Simulation summary

ferroelectric lithium tantalate [R3c] by PET-OMat-S (machine-learned potential) -> VRH shear modulus G 85.00 GPa, VRH Young's modulus 207.3 GPa, elastic stiffness coefficient c11 219.6 GPa, elastic stiffness coefficient c12 48.77 GPa, elastic stiffness coefficient c13 80.27 GPa, elastic stiffness coefficient c33 262.2 GPa; vs measured: shear modulus 92.02 GPa (trigonal, 298 K, Hill average of measured adiabatic single-crystal elastic constants), Young's modulus 200 GPa (approximate value), C11 228 GPa (single crystal), C12 47 GPa (single crystal, 298 K), C13 81.2 GPa (single crystal, constant electric field), C33 271 GPa (single crystal, 298 K, constant electric field)
MgSn3Se4 [Pm-3m] by MACE-MPA-0 (machine-learned potential) -> VRH shear modulus G 19.74 GPa, VRH Young's modulus 52.03 GPa, highest phonon frequency at q = 0 for the cell used in the calculation 96.64 cm⁻¹, isotropic Poisson ratio (VRH) 0.318, longitudinal wave velocity of the polycrystalline aggregate 3.659 km/s, polycrystalline transverse sound velocity 1.892 km/s
Mg₂CdO₃ [P2₁/m] by r2SCAN meta-GGA -> VRH shear modulus G 89.09 GPa, VRH Young's modulus 224.5 GPa, isotropic Poisson ratio (VRH) 0.260, longitudinal wave velocity of the polycrystalline aggregate 7.095 km/s, polycrystalline transverse sound velocity 4.041 km/s, elastic Debye temperature θD 608.7 K
WMo₂S₂Se₄ [Cm] by PET-OMAD-S+D3(BJ) (machine-learned potential) -> VRH shear modulus G 47.47 GPa, VRH Young's modulus 117.3 GPa, isotropic Poisson ratio (VRH) 0.235
Ga₅PAs₂Sb₂ [Imm2] by PET-MAD-S 1.6 (machine-learned potential) -> VRH shear modulus G 37.89 GPa, VRH Young's modulus 93.65 GPa, isotropic Poisson ratio (VRH) 0.236, empirically predicted hardness HV 5.721 GPa, longitudinal wave velocity of the polycrystalline aggregate 4.577 km/s, polycrystalline transverse sound velocity 2.691 km/s
zinc-blende mercuric telluride by Stillinger-Weber (force field) -> VRH shear modulus G 14.42 GPa, VRH Young's modulus 38.85 GPa, elastic stiffness coefficient c11 56.65 GPa, elastic stiffness coefficient c12 35.13 GPa, elastic stiffness coefficient c44 17.55 GPa, isotropic Poisson ratio (VRH) 0.347; vs measured: shear modulus 14.7 GPa, Young's modulus 39.4 GPa (290 K, Hill average from single-crystal stiffnesses), C11 53.86 GPa (single crystal, 290 K, ultrasonic), C12 38.1 GPa (zincblende, 290 K), C44 20.4 GPa (single crystal, 290 K), Poisson's ratio 0.35 (290 K, Hill average from single-crystal stiffnesses)
Ge₃C [R3m] by PET-OMat-S (machine-learned potential) -> VRH shear modulus G 46.71 GPa, VRH Young's modulus 117.7 GPa, elastic stiffness coefficient c11 131.5 GPa, elastic stiffness coefficient c12 44.20 GPa, elastic stiffness coefficient c13 53.25 GPa, elastic stiffness coefficient c33 181.4 GPa
RhCo₄ [Immm] by MACE-MPA-0 (machine-learned potential) -> VRH shear modulus G 105.8 GPa, VRH Young's modulus 271.9 GPa, isotropic Poisson ratio (VRH) 0.284, longitudinal wave velocity of the polycrystalline aggregate 6.067 km/s, polycrystalline transverse sound velocity 3.330 km/s, elastic Debye temperature θD 485.7 K
ordered ZnSe₀.₅Te₀.₅ [P3m1] by Stillinger-Weber (force field) -> VRH shear modulus G 32.73 GPa, VRH Young's modulus 86.16 GPa, elastic stiffness coefficient c11 132.4 GPa, elastic stiffness coefficient c12 63.28 GPa, elastic stiffness coefficient c13 49.13 GPa, elastic stiffness coefficient c33 118.7 GPa
Sb4SeS3Te2 [Pm] by PET-MAD-S 1.6+D3(BJ) (machine-learned potential) -> VRH shear modulus G 13.72 GPa, VRH Young's modulus 34.31 GPa, highest phonon frequency at q = 0 for the cell used in the calculation 273.2 cm⁻¹, formation energy referenced to the R3̄m phases of Sb₂Se₂Te and Sb₂S₂Te -3.661 meV per atom, isotropic Poisson ratio (VRH) 0.251
GaAlSe₃ [Cc] by MACE-MPA-0 (machine-learned potential) -> VRH shear modulus G 20.62 GPa, VRH Young's modulus 50.94 GPa, isotropic Poisson ratio (VRH) 0.235, longitudinal wave velocity of the polycrystalline aggregate 3.731 km/s, polycrystalline transverse sound velocity 2.196 km/s, elastic Debye temperature θD 244.9 K
ordered InP₀.₅As₀.₅ [P2₁3] by DFT (PBE) -> VRH shear modulus G 28.38 GPa, VRH Young's modulus 71.87 GPa, elastic stiffness coefficient c11 89.27 GPa, elastic stiffness coefficient c12 32.31 GPa, elastic stiffness coefficient c44 28.31 GPa
c-boron arsenide by DFT (PBEsol) -> VRH shear modulus G 127.9 GPa, VRH Young's modulus 294.6 GPa, elastic stiffness coefficient c11 277.0 GPa, elastic stiffness coefficient c12 72.91 GPa, elastic stiffness coefficient c44 148.8 GPa, isotropic Poisson ratio (VRH) 0.152; vs measured: shear modulus 128 GPa (zincblende, single crystal, averaged), Young's modulus 388 GPa (cubic, single crystal), C11 291 GPa (single crystal, 295 K, picosecond interferometry), C12 76 GPa (single crystal, 295 K, picosecond interferometry), C44 149 GPa (cubic, single crystal, 298 K), Poisson's ratio 0.22 (cubic)
V₂FePd [P4/mmm] by PET-OMat-S (machine-learned potential) -> VRH shear modulus G 63.52 GPa, VRH Young's modulus 171.9 GPa, elastic stiffness coefficient c11 330.5 GPa, elastic stiffness coefficient c12 113.0 GPa, elastic stiffness coefficient c13 145.3 GPa, elastic stiffness coefficient c33 291.8 GPa
sodium niobium oxide [R3c] by DFT (PBEsol) -> VRH shear modulus G 54.23 GPa, VRH Young's modulus 141.0 GPa, elastic stiffness coefficient c11 213.4 GPa, elastic stiffness coefficient c12 76.03 GPa, elastic stiffness coefficient c13 69.05 GPa, elastic stiffness coefficient c33 201.3 GPa
Ti₃InO₆ [R3] by SevenNet-0 (machine-learned potential) -> VRH shear modulus G 45.69 GPa, VRH Young's modulus 120.0 GPa, highest phonon frequency at q = 0 for the cell used in the calculation 505.9 cm⁻¹, formation energy referenced to the R3̄c phases of In₂O₃ and Ti₂O₃ 33.89 meV per atom
ScAlInGaO6 [R3] by SevenNet-l3i5 (machine-learned potential) -> VRH shear modulus G 81.20 GPa, VRH Young's modulus 212.3 GPa, elastic stiffness coefficient c11 313.6 GPa, elastic stiffness coefficient c12 146.2 GPa, elastic stiffness coefficient c13 112.9 GPa, elastic stiffness coefficient c33 287.3 GPa
CuAu-ordered Al₀.₅Ga₀.₅N by rev-vdW-DF2 -> VRH shear modulus G 109.2 GPa, VRH Young's modulus 273.1 GPa, isotropic Poisson ratio (VRH) 0.250, longitudinal wave velocity of the polycrystalline aggregate 8.418 km/s, polycrystalline transverse sound velocity 4.858 km/s, elastic Debye temperature θD 717.9 K
ordered Zn₀.₅Cd₀.₅O [P4̄m2] by DFT (PBE) -> VRH shear modulus G 26.28 GPa, VRH Young's modulus 73.00 GPa, formation energy referenced to the F4̄3m phases of CdO and ZnO 22.76 meV per atom, isotropic Poisson ratio (VRH) 0.389, longitudinal wave velocity of the polycrystalline aggregate 4.901 km/s, polycrystalline transverse sound velocity 2.091 km/s
Mg5Zn3S6SeTe [Cm] by SevenNet-l3i5+D3(BJ) (machine-learned potential) -> VRH shear modulus G 17.00 GPa, VRH Young's modulus 46.54 GPa, highest phonon frequency at q = 0 for the cell used in the calculation 383.5 cm⁻¹, formation energy referenced to the Cm phases of Zn₈S₆SeTe and Mg₈S₆SeTe 8.196 meV per atom, isotropic Poisson ratio (VRH) 0.369, longitudinal wave velocity of the polycrystalline aggregate 5.000 km/s
HfTiNbN₃ [Imm2] by PET-OMat-S (machine-learned potential) -> VRH shear modulus G 124.6 GPa, VRH Young's modulus 323.6 GPa
L10 PdPt [P4/mmm] by SevenNet-0 (machine-learned potential) -> VRH shear modulus G 46.32 GPa, VRH Young's modulus 128.2 GPa, mixing energy relative to Pd and Pt in the Fm3̄m structure -32.63 meV per atom, isotropic Poisson ratio (VRH) 0.384, longitudinal wave velocity of the polycrystalline aggregate 3.913 km/s, polycrystalline transverse sound velocity 1.697 km/s
CoNiB₂ [Amm2] by MACE-MPA-0 (machine-learned potential) -> VRH shear modulus G 113.0 GPa, VRH Young's modulus 295.0 GPa, isotropic Poisson ratio (VRH) 0.306
Co₂NiCu [Pmm2] by SevenNet-0 (machine-learned potential) -> VRH shear modulus G 60.19 GPa, VRH Young's modulus 163.0 GPa, isotropic Poisson ratio (VRH) 0.354
Y₂ScIn₃N₆ [C2] by PET-OMat-S+D3(BJ) (machine-learned potential) -> VRH shear modulus G 96.12 GPa, VRH Young's modulus 241.3 GPa, isotropic Poisson ratio (VRH) 0.255
InGaO3 [R3c] by SevenNet-0 (machine-learned potential) -> VRH shear modulus G 59.21 GPa, VRH Young's modulus 157.3 GPa, elastic stiffness coefficient c11 277.9 GPa, elastic stiffness coefficient c12 140.9 GPa, elastic stiffness coefficient c13 92.75 GPa, elastic stiffness coefficient c33 200.3 GPa
LaGdY₁₀ [Cm] by SevenNet-0 (machine-learned potential) -> VRH shear modulus G 5.02 GPa, VRH Young's modulus 14.41 GPa, highest phonon frequency at q = 0 for the cell used in the calculation 109.9 cm⁻¹, formation energy referenced to the Amm2 phases of GdY₅ and LaY₅ 0.220 meV per atom, isotropic Poisson ratio (VRH) 0.433, longitudinal wave velocity of the polycrystalline aggregate 2.935 km/s
NbW₃C₄ [Imm2] by PET-OMat-S (machine-learned potential) -> VRH shear modulus G 234.1 GPa, VRH Young's modulus 574.2 GPa
Y₂Sc₃N₅ [Immm] by PET-MAD-S 1.6 (machine-learned potential) -> VRH shear modulus G 136.7 GPa, VRH Young's modulus 322.2 GPa
In2B2As3P [Fmm2] by MACE-MPA-0 (machine-learned potential) (remark: doubtful: it relaxed to a cell whose proportions differ from the given one's by over 8%) -> VRH shear modulus G 21.24 GPa, VRH Young's modulus 57.64 GPa, highest phonon frequency at q = 0 for the cell used in the calculation 423.1 cm⁻¹, formation energy referenced to the P4̄m2 phases of InBAs₂ and InBP₂ -12.16 meV per atom, isotropic Poisson ratio (VRH) 0.357, empirically predicted hardness HV 3.207 GPa
ordered Al₀.₇₅In₀.₂₅As [P4̄3m] by DFT (PBE) -> VRH shear modulus G 35.44 GPa, VRH Young's modulus 89.39 GPa, formation energy referenced to the F4̄3m phases of InAs and AlAs 12.49 meV per atom, isotropic Poisson ratio (VRH) 0.261, empirically predicted hardness HV 5.352 GPa, longitudinal wave velocity of the polycrystalline aggregate 5.150 km/s
SnSi₄Ge₄C [Cm] by PET-OMAD-S (machine-learned potential) -> VRH shear modulus G 45.16 GPa, VRH Young's modulus 114.7 GPa, highest phonon frequency at q = 0 for the cell used in the calculation 725.0 cm⁻¹, formation energy referenced to the Cm phases of SnSi₄Ge₅ and SnSi₄C₅ 140.5 meV per atom, isotropic Poisson ratio (VRH) 0.270, empirically predicted hardness HV 6.819 GPa